## BaCr2As2 (I4/mmm)
r²SCAN results
density: 5.75 g/cm^3
ΔE vs. competing phases: -62 meV per atom
E_coh: 3.69 eV atom⁻¹
DOS(E_F): 0.56 per eV per atom

## Ca2MnWO6 (P21/c)
r²SCAN results
enthalpy of formation: -2.79 eV atom⁻¹

## calcium metaborate (C2/c)
r²SCAN results
enthalpy of formation: -2.91 eV atom⁻¹
experimental value: CaB2O4 (orthorhombic, Pbcn): formation enthalpy -2031 kJ/mol

## β-lithium phosphate (Pmn21)
r²SCAN results
enthalpy of formation: -2.59 eV atom⁻¹
experimental value: formation enthalpy -2096 kJ/mol (powder, 298.15 K, evaluated thermochemical data)

## ZrBeZn (P63mc)
r²SCAN results
B_0: 120 GPa

## silver bismuth telluride (P3m1)
HSE06 results
theoretical direct gap E_g^dir: 1.12 eV
experimental value: AgBiTe2 (rocksalt (B1), Fm-3m): band gap 0.3 eV

## Tl4Cu3F12 (P-1)
PBE results
density: 6.32 g/cm^3
ΔE vs. competing phases: 9 meV per atom
E_coh: 3.36 eV atom⁻¹

## mercury(II) bromide iodide (P213)
r2SCAN+rVV10 results
mean atomic volume: 38.0 Å^3/atom

## As2TeSe2 (C2/m)
HSE06 results
theoretical direct gap E_g^dir: 0.97 eV

## SnIrS (Pca21)
r2SCAN+rVV10 results
enthalpy of formation: -0.38 eV atom⁻¹

## Hf4Ta2O13 (Ima2)
r²SCAN results
theoretical direct gap E_g^dir: 3.25 eV

## Sr4Ni3O9 (Imm2)
r2SCAN+U results
mean atomic volume: 12.6 Å^3/atom

## vanadium antimonate (P21/m)
r2SCAN+rVV10 results
mean atomic volume: 15.2 Å^3/atom

## TaCoP (Pnma), non-spin-polarized
PBE results
density: 11.78 g/cm^3
E_coh: 6.38 eV atom⁻¹
DOS(E_F): 0.73 per eV per atom

## CsYb2Br5 (I4/mcm), gap: own, wavelength: 589, thickness: 500
r2SCAN+rVV10 with independent particles and r2SCAN+rVV10's gap, at long wavelengths results
long-wavelength refractive index (IPA): 2.05
independent-particle birefringence Δn in the long-wavelength limit: 0.102

## ScVC2 (P-6m2)
r²SCAN results
magnetic moment: 0.00 Bohr magnetons per atom

## Sr4OsO6Cl (P-1)
r2SCAN+rVV10 results
theoretical direct gap E_g^dir: 1.52 eV

## TlAgSe (Pnma)
HSE06 results
theoretical E_gap: 1.06 eV

## C7H4NCl (P1)
r2SCAN+D4 results
enthalpy of formation: 0.20 eV atom⁻¹

## LaMn2As2 (I4/mmm)
PBE results
magnetic moment: 0.00 Bohr magnetons per atom

## CoRh2Zn (Fm-3m)
r²SCAN results
ΔE vs. competing phases: 8 meV per atom
DOS(E_F): 0.80 per eV per atom

## LiCeMgAu (P4/nmm)
r²SCAN results
mean atomic volume: 23.3 Å^3/atom

## CdNi2F7 (C2/c)
r2SCAN+U results
maximum altermagnetic spin splitting: 0.21 eV
average altermagnetic spin splitting: 0.037 eV
stabilization energy of the best altermagnetic state over the best non-altermagnetic state: 5.4 meV per magnetic atom

## indium(I) bromide (Cmcm)
an optimally tuned hybrid (PBE-based) results
tuned short-range exact-exchange admixture: 38.6 %
spread of the Wannier function used for tuning: 2.77 Å²

## RuMo2Te4 (P-1), non-spin-polarized
r2SCAN+rVV10 results
enthalpy of formation: -0.36 eV atom⁻¹

## La2NiTiO6 (P21/c)
r²SCAN results
mean atomic volume: 12.1 Å^3/atom

## Li12Cu5Al3 (Pmm2)
PBE results
magnetic moment: 0.00 Bohr magnetons per atom

## AlB2-type tantalum diboride (P6/mmm)
PBE results
mean atomic volume: 9.2 Å^3/atom
experimental value: volume 8.98 Å³/atom (diffraction)

## Cs2YIO6 (Fm-3m)
r2SCAN+rVV10 results
magnetic moment: 0.00 Bohr magnetons per atom

## palladium pyrophosphate (C2/m)
PBEsol results
theoretical direct gap E_g^dir: 1.14 eV

## Gd2AgO4 (Cmce)
r²SCAN results
maximum local magnetic moment: 6.85 μ_B
saturation magnetisation μ_0M_s: 0.00 T
lowest energy among non-FM spin configurations, referenced to FM: -5 meV per magnetic atom

## Rb3LaBr6 (R3)
r2SCAN0 results
mean atomic volume: 43.8 Å^3/atom